Simulation summary

We ran DFT-r2SCAN on the (11-20) surface of Ba4Rh2AuZn (P-6m2) (11.3 Å film) and found that its work function is 2.53 eV.
We ran AM05 on BaCaH2Mg2P2 (Imma, no. 74) and found that its electron effective mass is 0.35 m_e.
When AuSiY (P-6m2, no. 187) is calculated with r2SCAN+SOC, the volume is 20.7 Å³/atom. Experiment gives AuSiY (P63mc) a volume of 20.03 Å³/atom (diffraction).
When the (010) surface of CsPbAs (R3m) (10.9 Å film) is calculated with DFT (LDA), the electron affinity is 2.69 eV.
When a neutral Mg vacancy (VMg) (next to 10 Mg and 2 Y) in Mg5Y (R32, no. 155) (24-atom supercell, Mg-rich conditions) is calculated with DFT-HSE06 (remark: doubtful: it includes the strain energy of another functional's geometry), the formation energy is 0.97 eV.
We ran r2SCAN+SOC on a neutral In-on-Rh antisite defect (InRh) in InRhSrZn (R3m, no. 160) (32-atom simulation cell, with respect to the elemental phases) (remark: doubtful: it includes the strain energy of another functional's geometry) and found that its formation energy is 0.69 eV.
When a neutral vanadium-on-Pt antisite defect (site 5 of 5) in Pt14TaV (P4/mmm, no. 123) (32-atom simulation cell, with respect to the elemental phases) is calculated with SevenNet-l3i5 (machine-learned potential), the formation energy is -1.34 eV.
When a HfMoO4(110) slab (I41/amd, no. 141) (3.5 Å thick layer) is calculated with DFT-PBEsol, the magnetic moment is 0.33 μB/atom.